First-principles data

gallium monoxide (space group Cmc2_1, no. 36)
functional: HSE06 hybrid DFT
computed bandgap: 2.96 eV

Mg2CaSb2 (space group P-3m1, no. 164)
functional: DD-RSH-CAM with spin-orbit coupling
computed bandgap: 1.28 eV

SnSeS (space group P-3m1, no. 164)
functional: HSE06 hybrid DFT
computed bandgap: 1.23 eV
measured: SnSeS (alloy, P-3m1): band gap = 1.59 eV (nanostructure, diffuse reflectance)

NaLi2PH2 (space group P21/m)
functional: G0W0 with spin-orbit coupling
computed bandgap: 3.62 eV

lead(II) fluoride (space group P-3m1, no. 164)
functional: r2SCAN+rVV10
computed bandgap: 2.43 eV
measured: PbF2 (cubic, Fm-3m): band gap = 5.0 eV

Lu6CaRb7F27 (space group R3, no. 146)
functional: HSE06 hybrid DFT
computed bandgap: 7.57 eV

Rb2Ge2O5 (space group C2/c)
functional: HSE06 hybrid DFT
computed bandgap: 5.07 eV

Tl2HgI4 (space group I-42m)
functional: r2SCAN meta-GGA
computed bandgap: 2.15 eV

trigonal lanthanum scandium borate
functional: HSE06 hybrid DFT
computed bandgap: 6.38 eV

BiOBr2 (space group C2/m, no. 12)
functional: HSE06 hybrid DFT
computed bandgap: 2.36 eV

TlIBrF (space group P2_1/m, no. 11)
functional: HSE06 hybrid DFT
computed bandgap: 2.87 eV

Zn2Pd3ZrH (space group P4/mmm, no. 123)
functional: r2SCAN meta-GGA
computed bandgap: 0.00 eV

Cs2AgYCl6 (space group Fm-3m)
functional: HSE06 hybrid DFT
computed bandgap: 5.42 eV

CaB2C2 (space group I4/mcm)
functional: HSE06 hybrid DFT
computed bandgap: 1.00 eV

silver(I) bromide (space group Cmcm, no. 63)
functional: HSE06 hybrid DFT
computed bandgap: 1.85 eV
measured: AgBr (Fm-3m): band gap = 2.6 eV

cubic elpasolite cesium sodium yttrium fluoride
functional: HSE06 hybrid DFT
computed bandgap: 9.12 eV